Calculated properties

| crystal | symmetry | method | volume per atom [Å3/atom] | measured |
|---|---|---|---|---|
| CaZnSn | P6_3mc | r²SCAN | 23.6 | volume = 23.86 Å³/atom (diffraction) |
| Ga2Ge2O7 | P2_1/c | r²SCAN | 12.0 | - |